Q: What does DD-RSH-CAM with spin-orbit coupling give for cubic PbCd6O8 in Fm-3m, #225?
A: The calculated band gap Eg is 2.12 eV.

Task: estimate the HSE06 result for orthorhombic Rb7O3F in Cmcm, #63.
Answer: calculated band gap Eg 2.34 eV

Q: What does HSE06 give for monoclinic PrZrO2N in P21/c, #14 (remark: 4f levels left out)?
A: The calculated band gap Eg is 3.20 eV.

Task: estimate the HSE06 result for orthorhombic RbAgZrS3 in Cmc21, #36.
Answer: calculated band gap Eg 2.21 eV

Task: estimate the HSE06 result for tetragonal Y5GaSe4 in I4/m, #87.
Answer: calculated band gap Eg 0.00 eV

Task: estimate the HSE06 result for La8Ga7SbO24 in P-1 (no spin).
Answer: calculated band gap Eg 3.27 eV

Q: What does r²SCAN0 give for triclinic ordered CaHf0.0625Zr0.9375O3 in P-1, #2?
A: The calculated band gap Eg is 6.87 eV.

Q: What does r²SCANh give for FeGaTeO6 in P-31c?
A: The calculated band gap Eg is 3.08 eV.

Task: estimate the HSE06 result for orthorhombic thallium magnesium chloride in Pnma, #62.
Answer: calculated band gap Eg 5.30 eV

Q: What does r²SCANh give for triclinic RuBe4Cd3Sn8P16 in P1, #1?
A: The calculated band gap Eg is 0.61 eV.

Q: What does r²SCAN+rVV10 give for trigonal K3Bi2I6Br3 in P-3m1, #164?
A: The calculated band gap Eg is 2.17 eV.

Task: estimate the DD-r²SCANH result for orthorhombic potassium metavanadate in Pbcm, #57.
Answer: calculated band gap Eg 6.19 eV
Experiment gives it a band gap of 3.1 eV (powder, 295 K, diffuse reflectance).

Q: What does PBE0 give for Zr15TaO32 in P1?
A: The calculated band gap Eg is 1.92 eV.

Task: estimate the r²SCANh result for triclinic ordered ZnGe0.125Si0.875Sb0.5As1.5 in P1, #1.
Answer: calculated band gap Eg 1.43 eV

Q: What does HSE06 give for MgHg4Se5 in I-4?
A: The calculated band gap Eg is 0.58 eV.

Task: estimate the r²SCAN+rVV10 result for GaZr4Se8 in R-3m.
Answer: calculated band gap Eg 0.00 eV

Task: estimate the HSE06 result for LiCuGa in P63/mmc.
Answer: calculated band gap Eg 0.00 eV

Q: What does an optimally tuned hybrid with spin-orbit coupling give for orthorhombic ZnInAsTe in Pmm2, #25?
A: The calculated band gap Eg is 1.08 eV.

Q: What does r²SCANh give for rhombohedral LiBiZn14Ge16O48 in R3, #146 (without spin polarization)?
A: The calculated band gap Eg is 3.40 eV.

Task: estimate the HSE06 result for NdVO3 in Pnma (remark: 4f levels left out).
Answer: calculated band gap Eg 2.81 eV

Task: estimate the HSE06 result for orthorhombic tin monosulfide in Pnma, #62.
Answer: calculated band gap Eg 0.97 eV
Measurements on it find a band gap of 1.1 eV (orthorhombic, approximate).

Task: estimate the PBE0 result for orthorhombic lutetium molybdate.
Answer: calculated band gap Eg 6.38 eV

Q: What does PBE0 give for rhombohedral PbGeF6 in R-3, #148?
A: The calculated band gap Eg is 7.48 eV.

Q: What does HSE06 give for cubic ordered Mg0.75Hg0.25Se in P-43m, #215?
A: The calculated band gap Eg is 2.33 eV.

Q: What does r2SCAN give for cubic TaMn3Ni12 in Im-3m, #229?
A: The calculated band gap Eg is 0.00 eV.

Q: What does HSE06 give for Ba2TiO4 in P21/c?
A: The calculated band gap Eg is 5.74 eV.

Task: estimate the HSE06 result for monoclinic SrGeN2 in P21/c, #14.
Answer: calculated band gap Eg 4.02 eV

Task: estimate the r2SCAN result for monoclinic Ba2SiSe4 in P21/m, #11.
Answer: calculated band gap Eg 2.85 eV

Task: estimate the r2SCAN result for tetragonal Fe31IrPd32 in I4/mmm, #139.
Answer: calculated band gap Eg 0.00 eV

Q: What does r2SCAN give for monoclinic AgScW2O8 in P2/c, #13?
A: The calculated band gap Eg is 1.75 eV.

Q: What does HSE06 give for CaYAlO4 in I4mm?
A: The calculated band gap Eg is 5.13 eV.

Task: estimate the HSE06 result for Cd5SeS4 in I-4m2.
Answer: calculated band gap Eg 1.93 eV